Calculated properties

We ran PBEsol+D3(BJ) on Cd3S2Se in Cm and found that its computed direct gap Eg,dir is 0.766 eV.

When rock-salt AgCl is calculated with PBE, the computed direct gap Eg,dir is 3.005 eV. Experimentally, it has a smallest direct gap of 5.15 eV (single crystal, direct transition at zone centre).

We ran PBE on ZrTiO4 in Cmmm (+1.6% (100) biaxial strain, out-of-plane dimension fixed) and found that its computed direct gap Eg,dir is 2.106 eV. In experiments on unstrained ZrTiO4 (alloy, Pbcn), the band gap is 3.65 eV (diffuse reflectance at room temperature).

When ScAsO4 in I-4 (in the AlAsO4 lattice) is calculated with PBEsol, the computed direct gap Eg,dir is 4.718 eV.

When MgCdZn2Te4 in Cm is calculated with LDA, the computed direct gap Eg,dir is 0.874 eV.

When WTeO6 in R-3 is calculated with r2SCAN, the computed direct gap Eg,dir is 2.830 eV.

We ran WC on InSc2N3 in Immm and found that its computed direct gap Eg,dir is 1.595 eV.

When Sn3GeO8 in Cmmm is calculated with PBEsol, the computed direct gap Eg,dir is 0.510 eV.

When Ta2O5 in Pmm2 ([001]–[100] shear strain: +1.5%) is calculated with optB88-vdW, the computed direct gap Eg,dir is 2.611 eV. Measurements on unstrained Ta2O5 (Amm2) find a band gap of 4.0 eV (powder, diffuse reflectance).

When Ge2Si3C5 in P3m1 (-3% equibiaxial strain in (0001)) is calculated with GFN1-xTB (tight binding), the computed direct gap Eg,dir is 3.476 eV.

When ZnSiO3 in R32 is calculated with PBE, the computed direct gap Eg,dir is 3.703 eV.

We ran r2SCAN on Hf3Si3N8 in P-6 (on the lattice of Ge3Si3N8) and found that its computed direct gap Eg,dir is 1.574 eV.

When In4GaAlN6 in P3m1 is calculated with HSE06, the computed direct gap Eg,dir is 1.307 eV.

We ran PW91 on TlAlF4 in I4/mcm (+1.5% biaxial strain in the (110) plane, other dimensions held) and found that its computed direct gap Eg,dir is 4.197 eV.

When InGaSSe in P-3m1 (+3.6% biaxial strain in the (0001) plane) is calculated with PBE+D3(BJ) (remark: doubtful: the gap is so narrow that the bands may be crossed or inverted), the computed direct gap Eg,dir is 0.071 eV.

We ran r2SCAN+rVV10 on h-BN in P63/mmc (+3% biaxial strain in the (0001) plane, other dimensions held) and found that its computed direct gap Eg,dir is 3.865 eV. Experiment gives BN (hexagonal (layered), P63/mmc) a smallest direct gap of 6.42 eV (film, 300 K, photocurrent excitation spectroscopy).

When 4H-ZnS in P6_3mc is calculated with WC, the computed direct gap Eg,dir is 2.086 eV. When it is measured, the band gap is 3.85 eV (4H).

When Ge2SbBiS5 in P3m1 is calculated with rev-vdW-DF2, the computed direct gap Eg,dir is 0.496 eV.

We ran GW (G₀W₀@PBE) on RbNaH2O2 in Pm (+1% equibiaxial strain in (001)) and found that its computed direct gap Eg,dir is 5.236 eV.

We ran PBE on CdZnSSe in P3m1 and found that its computed direct gap Eg,dir is 0.695 eV. In experiments on Cd0.5Zn0.5S0.5Se0.5 (wurtzite, P63mc), the band gap is 2.45 eV (film, 300 K, optical transmission).

We ran PBE0@PBE on Al5GaAs4Sb2 in P1 (+2% (100) biaxial strain, out-of-plane dimension fixed) and found that its computed direct gap Eg,dir is 1.967 eV.

When SiO2 in P6_222 (+3% equibiaxial strain in (10-10)) is calculated with HSE06@PBE, the computed direct gap Eg,dir is 7.263 eV. In experiments on unstrained SiO2 (P42/mnm), the optical gap is 8.75 eV (single crystal, 290 K, optical absorption threshold).

We ran PBE0 on AlYO3 in P3m1 and found that its computed direct gap Eg,dir is 5.689 eV.

When KTlBr2 in P-3m1 is calculated with PBE, the computed direct gap Eg,dir is 3.242 eV.